With r2SCANh, we obtain for AsCa₁₆La₇O₄₈Sb₈ (No. 1) a mean atomic volume of 13.9 Å3/atom.
With r2SCAN+rVV10, we obtain for AsLiO₆Te (No. 146) a mean atomic volume of 9.8 Å3/atom.
Calculations on CsTaWN4 (P63) with r2SCAN+rVV10 yield a mean atomic volume of 21.0 Å3/atom.
With DFT-r2SCAN, we obtain for AgAlMg (No. 63) a mean atomic volume of 18.0 Å3/atom.
With DFT-r2SCAN, we obtain for bcc Cr a mean atomic volume of 13.0 Å3/atom. In experiments on it, the volume is 11.99 Å³/atom (diffraction).
With DFT-r2SCAN, we obtain for AsBa₄Mo₃O₁₆ (No. 5) a mean atomic volume of 16.6 Å3/atom.
With DFT-r2SCAN, we obtain for HfP₄Si₂ (No. 160) a mean atomic volume of 21.0 Å3/atom.
With DFT-r2SCAN, we obtain for MgMoN₂ (No. 194) a mean atomic volume of 9.6 Å3/atom. When it is measured, the volume is 9.68 Å³/atom (298 K, diffraction).
With DFT-r2SCAN, we obtain for Ca₃S₄Yb (No. 47) a mean atomic volume of 22.6 Å3/atom.
With DFT-r2SCAN, we obtain for Hf₆N₂Po (No. 20) a mean atomic volume of 18.1 Å3/atom.
With DFT-r2SCAN, we obtain for WPt2 (P63/mmc) a mean atomic volume of 15.5 Å3/atom.
Calculations on TiTa2Au (P4/nmm) with DFT-r2SCAN yield a mean atomic volume of 17.4 Å3/atom.
Calculations on OV (No. 221) with DFT-r2SCAN yield a mean atomic volume of 9.9 Å3/atom. Measurements on OV (Fm-3m) find a volume of 8.57 Å³/atom (diffraction).
Calculations on Mg₄Pt₉Rh₃ (No. 221) with DFT-r2SCAN yield a mean atomic volume of 14.9 Å3/atom.
With r2SCAN+rVV10, we obtain for (H3O)Ti2O3(HF)F3·2H2O (P21) a mean atomic volume of 9.2 Å3/atom.
Calculations on B₃NP₂ (No. 36) with HSE06+D3 yield a mean atomic volume of 9.2 Å3/atom.
Calculations on TeTi (No. 194) with DFT-r2SCAN yield a mean atomic volume of 23.2 Å3/atom. As measured, TeTi (P63/mmc) has a volume of 20.34 Å³/atom (diffraction).
With DFT-HSE06, we obtain for Rb₂Se₄Zn₃ (No. 72) a mean atomic volume of 27.8 Å3/atom.
With DFT-r2SCAN, we obtain for Nb₂O₇Sn (No. 15) a mean atomic volume of 12.1 Å3/atom.
Calculations on Nd2MgNiO6 (P21/c) with r2SCAN+U yield a mean atomic volume of 11.2 Å3/atom.
With r2SCAN+rVV10, we obtain for BeTe₃Zn₂ (No. 9) a mean atomic volume of 26.1 Å3/atom.
With DFT-r2SCAN, we obtain for YAg6F12 (R-3) a mean atomic volume of 15.3 Å3/atom.
With DFT-r2SCAN, we obtain for Al₃O₇P (No. 160) a mean atomic volume of 10.1 Å3/atom.
Calculations on HfNbS₃ (No. 12) with DFT-r2SCAN yield a mean atomic volume of 19.3 Å3/atom.